First-principles data

Cu2HgSiO4 in Pmn21, -1.5% uniaxial strain along [010]; BEEF-vdW; average volume per atom 13 Å³/atom
Mn2Ga3 in P4/m, spins ferromagnetic; r2SCAN (remark: doubtful); average volume per atom 14 Å³/atom
In2Au2Sn in P3m1; PET-MAD-S 1.6 (machine-learned potential); average volume per atom 24 Å³/atom
Ti6PtIn in Pm-3, at 6 GPa; rev-vdW-DF2; average volume per atom 16 Å³/atom
BaSrZr2O6 in P4/mmm; r2SCAN; average volume per atom 15 Å³/atom
ScPtAlGe in Cmcm; PBEsol; average volume per atom 17 Å³/atom
HfNi2Ru4Zn in Amm2, -0.75% biaxial strain in the (001) plane; r2SCAN+rVV10; average volume per atom 13 Å³/atom
Cs2MoBr5I in I4mm, -2.25% biaxial strain in the (001) plane; PBEsol; average volume per atom 34 Å³/atom
C4H7I2NS2 in Cc, +1.6% uniaxial strain along [010]; PET-MAD-S 1.6 (machine-learned potential); average volume per atom 16 Å³/atom [lab value: unstrained C4H7I2NS2 (Cc): volume = 15.58 Å³/atom (293 K, diffraction)]
LaCoIr in Imma; r2SCAN; average volume per atom 17 Å³/atom
GdMnRuGe2 in I-4m2, +1% biaxial strain in the (001) plane; PBEsol; average volume per atom 17 Å³/atom
CsCuF6 in R-3, +0.5% biaxial strain in the (10-10) plane; PBEsol; average volume per atom 16 Å³/atom